{"compound": "Ba9Te2Se", "space_group": "C2/m", "method": "DFT (PBEsol)", "bulk modulus [GPa]": 12}
{"compound": "InAl3Se4", "space_group": "P63mc", "system": "at 1.5 GPa", "method": "CHGNet 0.3.0+D3(BJ) (machine-learned potential)", "volume [Å³ per atom]": 23.3}
{"compound": "LiIrTe2", "space_group": "P6_3/mmc", "method": "r2SCAN meta-GGA", "remark": "without LO-TO splitting", "top optical phonon [cm⁻¹]": 255}
{"compound": "BaSrSbCl", "space_group": "R3m", "method": "DD-PBE0", "computed smallest direct gap [eV]": 1.932}
{"compound": "MnRh2Ga", "space_group": "Fm-3m", "system": "+1.5% uniaxial strain parallel to [001]", "method": "DFT (PBEsol)", "remark": "without LO-TO splitting", "top optical phonon [cm⁻¹]": 240}
{"compound": "D022 NbAl3", "space_group": "I4/mmm", "method": "optB88-vdW", "energy of formation [eV per atom]": -0.43}
{"compound": "Cs2SN2", "space_group": "R-3m", "method": "BEEF-vdW", "elastic constant C13 [GPa]": 8.29, "elastic constant C33 [GPa]": 23.98, "elastic constant C44 [GPa]": 7.43, "Poisson's ratio (Hill average)": 0.271, "longitudinal speed of sound in a polycrystal [km/s]": 2.607, "transverse speed of sound in a polycrystal [km/s]": 1.461}
{"compound": "CaRh2Zn2B", "space_group": "P4/mmm", "method": "PET-OMat-S (machine-learned potential)", "elastic constant C44 [GPa]": 38.66, "Poisson's ratio (Hill average)": 0.270, "longitudinal speed of sound in a polycrystal [km/s]": 5.332, "transverse speed of sound in a polycrystal [km/s]": 2.993, "elastic Debye temperature [K]": 391.7}
{"compound": "Rb2AuH5", "space_group": "I4mm", "system": "under biaxial strain of +3.6% in the (001) plane, other dimensions fixed", "method": "PET-MAD-S 1.6+D3(BJ) (machine-learned potential)", "energy relative to the unstrained cell [meV/atom]": 4.337, "mean in-plane stress, positive in tension [GPa]": 1.008}
{"compound": "In2Ga5As6Sb", "space_group": "R3m", "method": "r2SCAN meta-GGA", "lattice constant a [Å]": 4.145, "lattice constant c [Å]": 71.24, "density [g/cm³]": 5.402, "mean distance to the nearest neighbour [Å]": 2.486}
{"compound": "Ti4BO", "space_group": "P2/m", "method": "MACE-MPA-0 (machine-learned potential)", "energy of formation [eV per atom]": -1.09}
{"compound": "manganese aluminum", "space_group": "Pm-3m", "method": "TPSS", "density of states within about 0.2 eV of the Fermi level [states/eV per atom]": 0.672, "mean Fermi velocity [10⁵ m/s]": 4.429, "spin polarisation near the Fermi level [%]": -38.08, "largest spin moment on one atom [μB]": 3.037, "expt.": "MnAl (τ, P4/mmm): ordered moment 1.94 μB (for Mn)"}
{"compound": "BaCu2Si", "space_group": "P6_3/mmc", "method": "r2SCAN meta-GGA", "density [g/cm³]": 5.720, "mean distance to the nearest neighbour [Å]": 2.605, "lattice constant a [Å]": 4.169, "lattice constant c [Å]": 11.28, "mean distance from the Ba site to its 14 nearest neighbours [Å]": 3.526}
{"compound": "HgHfCl6", "space_group": "R-3", "system": "+1.5% uniaxial strain parallel to [0001]", "method": "r2SCAN meta-GGA", "volume [Å³ per atom]": 25.8}
{"compound": "Fe2AlB2", "space_group": "Cmmm", "method": "r2SCAN meta-GGA", "density of states within about 0.2 eV of the Fermi level [states/eV per atom]": 0.139, "spin polarisation near the Fermi level [%]": 66.96, "largest spin moment on one atom [μB]": 1.603, "expt.": "ordered moment 1 μB (orthorhombic AlFe2B2 type, powder, for Fe, magnetometry)"}
{"compound": "Ti3Mo3IrAl", "space_group": "R3", "method": "DFT (PBEsol)", "elastic constant C33 [GPa]": 318.3, "elastic constant C44 [GPa]": 118.9, "Poisson's ratio (Hill average)": 0.292, "longitudinal speed of sound in a polycrystal [km/s]": 6.203, "transverse speed of sound in a polycrystal [km/s]": 3.360, "elastic Debye temperature [K]": 451.4}
{"compound": "MgZnTe2", "space_group": "Pmn21", "method": "HSE06 hybrid DFT", "computed band gap [eV]": 2.63}
{"compound": "Bi2VSbO8", "space_group": "I-4", "system": "at p = 10 GPa", "method": "r2SCAN meta-GGA", "lattice constant a [Å]": 5.154, "lattice constant c [Å]": 11.19, "density [g/cm³]": 8.031, "mean distance to the nearest neighbour [Å]": 1.888, "shortest distance from Bi to its first shell of neighbours [Å]": 2.325, "longest distance from Bi to its first shell of neighbours [Å]": 2.477}
{"compound": "LaBiO2Cl2", "space_group": "P4mm", "method": "PET-OMAD-S (machine-learned potential)", "volume [Å³ per atom]": 18.9}
{"compound": "Cu3Au-type VIr3", "method": "r2SCAN+rVV10", "density of states within about 0.2 eV of the Fermi level [states/eV per atom]": 0.485, "mean Fermi velocity [10⁵ m/s]": 5.173}
{"compound": "Cs3AgBr4", "space_group": "Pm-3m", "method": "TASK", "remark": "doubtful", "hole mass (harmonic mean over directions) [m_e]": 1.776}
{"compound": "cubic boron arsenide", "system": "+1% uniaxial strain parallel to [001]", "method": "SCAN+rVV10", "volume [Å³ per atom]": 13.7, "expt.": "unstrained BAs (F-43m): volume 13.63 Å³/atom (diffraction)"}
{"compound": "BeZn4S4Se", "space_group": "R3m", "method": "BLYP", "remark": "doubtful: it includes the strain energy of another functional's geometry", "energy of formation [eV per atom]": -0.83}
{"compound": "K2Pd3Se4", "space_group": "Fmmm", "method": "DFT (PBEsol)", "hole mass (harmonic mean over directions) [m_e]": 0.673, "shear modulus (Hill average) [GPa]": 8.25, "Young's modulus (Hill average) [GPa]": 22.05, "Poisson's ratio (Hill average)": 0.337, "longitudinal speed of sound in a polycrystal [km/s]": 2.521}
{"compound": "TaMo3Au2", "space_group": "Amm2", "method": "PET-OMAD-S (machine-learned potential)", "energy of formation [eV per atom]": 0.04}
{"compound": "La5Ta2O12", "space_group": "C2/m", "method": "HISS+SOC", "remark": "doubtful: a missing or small moment may come from starting with too little spin, or none", "computed band gap [eV]": 0.00}
{"compound": "CsLiCdF6", "space_group": "P312", "method": "r2SCAN+D3(BJ)-ATM", "energy of formation [eV per atom]": -2.08}
{"compound": "Si2CSn", "space_group": "Fmm2", "method": "DFT (PBEsol)", "volume [Å³ per atom]": 18.5}
{"compound": "beta-beryllium oxide", "method": "DFT (PBEsol)", "volume [Å³ per atom]": 7.2, "expt.": "volume 6.97 Å³/atom (diffraction)"}
{"compound": "ScAgTe2", "space_group": "P-4m2", "method": "rev-vdW-DF2", "energy relative to the P-3m1 structure [meV/atom]": 66.60}
{"compound": "CaPbF4", "space_group": "P4/mmm", "method": "HSE06+BSE", "binding energy of the lowest direct exciton [eV]": 1.121, "energy of the lowest bright exciton [eV]": 4.913, "refractive index at 589 nm with excitons": 1.819}
{"compound": "Zr2W2C3", "space_group": "Imm2", "method": "DFT (PBEsol)", "density of states within about 0.2 eV of the Fermi level [states/eV per atom]": 0.444, "shear modulus (Hill average) [GPa]": 152.6, "Young's modulus (Hill average) [GPa]": 383.0, "Poisson's ratio (Hill average)": 0.255, "longitudinal speed of sound in a polycrystal [km/s]": 6.494, "transverse speed of sound in a polycrystal [km/s]": 3.725}